Calculated properties

Crystal, Symmetry, System, Theory, Remark, V/N [Å3/atom], expt.
WTiAs, P-62m, -, MACE-MPA-0 (machine-learned potential), -, 15.6, -
HfO2, P42/nmc, -, DFT (PBEsol), -, 10.8, HfO2 (P21/c): volume = 11.53 Å³/atom (diffraction)
PbTlI3, Cmcm, +1.2% (001) biaxial strain, PET-MAD-S 1.6 (machine-learned potential), -, 42.8, unstrained PbTlI3 (Cmcm): volume = 40.81 Å³/atom (diffraction)
Zr4CrAlN2, P-6m2, -, DFT (PBEsol), doubtful, 15.4, -
Ni9FeTi2, P4/mmm, -, MACE-MPA-0 (machine-learned potential), -, 11.6, -
ZrTe2, P63mc, -, rev-vdW-DF2, -, 30.4, -
cubic NbSrO3, -, +1.6% (111) biaxial strain, TM, -, 13.4, unstrained NbSrO3 (Pnma): volume = 13.07 Å³/atom (diffraction)
CoCuV6, Pm-3, -, r2SCAN meta-GGA, -, 12.6, -
CuAg4Ir3, P2/m, -, SevenNet-0 (machine-learned potential), -, 16.0, -
ZrPbO3, R-3, uniaxially strained by +1% along [0001], SevenNet-0 (machine-learned potential), -, 18.3, "unstrained ZrPbO3 (Pbam): volume = 14.25 Å³/atom (300 K, diffraction)"
As2Se3, C2/m, at 4.5 GPa, r²SCAN+D3(BJ), -, 21.4, As2Se3 (C2/m) at ambient pressure: volume = 23.13 Å³/atom (diffraction)
Cu5Ta, C2/m, -, SOGGA, -, 12.4, -
Ti3C, Cmcm, -, PET-OMat-S (machine-learned potential), -, 13.4, -
TiNiCu2, P21/m, +0.5% biaxial strain in the (001) plane, HSE06 hybrid DFT, -, 12.7, -
Pt2MoSe3Te3, P3m1, -, rev-vdW-DF2, -, 23.3, -
Al2InGaN4, C2/m, -, r2SCAN meta-GGA, -, 9.7, -
CuHgBeSe3, Imm2, -, DFT (PBEsol), -, 21.3, -
C6H2F4O2, P21/c, at a pressure of 1 GPa, rVV10, -, 9.9, -
Mo3S4Te2, P3m1, -1% (0001) biaxial strain, rev-vdW-DF2, -, 20.4, -
Ag3K2CsC6, C2/m, -, r2SCAN meta-GGA, -, 26.4, -
C6H10O3, P32, at 8 GPa, rVV10, -, 6.5, "C6H10O3 (P32) at ambient pressure: volume = 8.81 Å³/atom (180 K, diffraction)"
GdRu2Si2, I4/mmm, -, HSE06 hybrid DFT, -, 16.6, -
PbSnMgTe3, C2, -, HSE06 hybrid DFT, -, 31.1, -
MnZnF4, P-1, -, DFT (PBEsol), not the ground state, 12.1, -
NiRuMoNb, F-43m, -, vdW-DF3-opt1, -, 14.3, -
Pb6SnO8, Fm-3m, -, r2SCAN meta-GGA, -, 18.1, -
Ga2In3Sb2As3, Cm, -, MACE-MPA-0 (machine-learned potential), -, 29.7, -
SbInF6, R-3, -, DFT (PBEsol), -, 17.2, -
Au, Fm-3m, -, PET-OMat-S (machine-learned potential), -, 17.9, "volume = 16.88 Å³/atom (293 K, diffraction)"
Pb4GeS4Se, R3m, -, DFT (PBEsol), -, 24.8, -
GaAl3Y4O12, P-1, -, MACE-MPA-0 (machine-learned potential), -, 10.7, -
TaHfSe4, P-3m1, +1.5% (0001) biaxial strain, rev-vdW-DF2, -, 23.8, -